First-principles data

## corundum-type In2O3 (space group R-3c), -1% biaxial strain in the (10-10) plane
SevenNet-0 (machine-learned potential) results
cell volume per atom: 13.2 A^3/atom
measured: unstrained In2O3 (R-3c): volume 12.61 Å³/atom (diffraction)

## Zn7S4Se3 (space group R3m), R3m order with 14% unlike pairs
DFT (LDA) results
cell volume per atom: 20.0 A^3/atom